Formula & Space group & Case & Method & Volume [Å³ per atom] & experimental value \\
\hline
chalcostibite copper antimony disulphide & - & - & DFT-r2SCAN & 20.9 & volume = 20.69 Å³/atom (diffraction) \\
GeBi$_{2}$Te$_{4}$ & R-3m, no. 166 & ordered R-3m structure with 40% unlike-atom pairs & rev-vdW-DF2 & 32.5 & GeBi2Te4 (R-3m): volume = 29.61 Å³/atom (diffraction) \\